Computed values

CuAg3Hg2Si2S8 in P1, P = 1 GPa; hybrid DFT (HSE06); distance from silicon to the furthest atom in its first coordination sphere: 2.145 Å; ΔV/V0: -1.595 %
C18H16N4O2 in P-1; rVV10; mean atomic volume: 9 Å³/atom [expt.: volume 9.43 Å³/atom (293 K, diffraction)]
Pd2SeS3 in P21, (001) biaxial strain, ε = -0.8%; r2SCAN+rVV10; lattice constant a: 5.601 Å; unit cell dimension b: 5.501 Å; c: 7.705 Å; ρ_calc: 5.428 g/cc; average nearest-neighbor distance ⟨dNN⟩: 2.218 Å; shortest bond length from Se to its first coordination sphere: 2.238 Å
chromous sulfide in P63/mmc; DFT (r2SCAN) (remark: not the ground state); formation energy per atom: -0.8 eV atom⁻¹ [expt.: CrS (phase not stated): formation enthalpy -155.7 kJ/mol (298 K)]
C5H12O4 in I-4, P = 8 GPa; rVV10; reciprocal of the direction-averaged inverse hole effective mass: 1.903 mₑ
B2 calcium monoselenide; hybrid DFT (HSE06); ρ_calc: 4.109 g/cc; average nearest-neighbor distance ⟨dNN⟩: 3.150 Å; lattice constant a: 3.637 Å; mean distance between the calcium site and the 8 closest atoms: 3.150 Å [expt.: CaSe (Fm-3m): density 3.8 g/cm³]
Cs2AgCuBr6 in I4/mmm, +1% biaxial strain in the (001) plane; DFT (PBEsol); strain energy: 0.953 meV/atom; ⟨σ∥⟩ (tension positive): 0.527 GPa
La2PdPtGe2N2 in P-4m2, +0.8% uniaxial strain along [110]; DFT (PBEsol); mean atomic volume: 17 Å³/atom
Na2Li2SeTe in P4mm; hybrid DFT (HSE06); mean atomic volume: 22 Å³/atom
In2Ga7 in P-31m; DFT (r2SCAN); formation energy per atom: 0.1 eV atom⁻¹
Ti2Mg5 in R-3m; MACE-MPA-0 (machine-learned potential); elastic stiffness constant C44: 15.79 GPa; VRH Poisson's ratio: 0.353; polycrystalline longitudinal sound velocity: 5.517 km s⁻¹; vt (polycrystal): 2.627 km s⁻¹; θD^el: 319.2 K
MoRh2Ga in I4/mmm; TPSS; density of states within about 0.2 eV of the Fermi energy: 0.894 states/eV per atom; ⟨vF⟩: 2.911 10⁵ m/s
Ir2Rh3Pt2 in C2/m; DFT (PBEsol); density of states within about 0.2 eV of the Fermi energy: 1.321 states/eV per atom
BaVSSe2 in Amm2, nonmagnetic calculation; vdW-DF-cx; computed band gap Eg: 0.0 eV
Mg2ZrCu in P4/mmm; DFT (r2SCAN); ρ_calc: 4.524 g/cc; average nearest-neighbor distance ⟨dNN⟩: 2.792 Å; lattice constant a: 3.030 Å; c: 8.132 Å; min. NN distance for Cu: 2.713 Å
Au3InSnBi in R3; PET-OMAD-S (machine-learned potential); mean atomic volume: 23 Å³/atom
Cu2CoAl3 in P4/mmm; DFT (r2SCAN); total magnetic moment per atom: 0.1 μ_B/atom
Li8Ag in I4/mmm; PET-OMAD-S (machine-learned potential); mean atomic volume: 18 Å³/atom
Rb2Na3Br5 in C2/m, -0.5% uniaxial strain along [001]; DFT (PBEsol); mean atomic volume: 32 Å³/atom
RaMnTeO6 in P312; SCAN; mean atomic volume: 15 Å³/atom
cubic thallium manganese trichloride; DFT (PBEsol); reciprocal of the direction-averaged inverse hole effective mass: 1.010 mₑ; largest single-site spin moment (m_max): 4.261 Bohr magnetons [expt.: TlMnCl3 (phase not stated): ordered moment 4.7 μB (for Mn, 77 K)]
La2CuN3 in Immm; DFT (PBEsol); lattice constant a: 3.606 Å; unit cell dimension b: 3.894 Å; c: 12.48 Å; ρ_calc: 7.266 g/cc; average nearest-neighbor distance ⟨dNN⟩: 2.118 Å
Ba3SrTaNbO9 in P3m1, (0001) biaxial strain, ε = +1%; hybrid DFT (HSE06); computed band gap Eg: 4.6 eV
LiLuS2 in R-3m, (0001) biaxial strain, ε = -4.5%; DFT (LDA); computed band gap Eg: 1.1 eV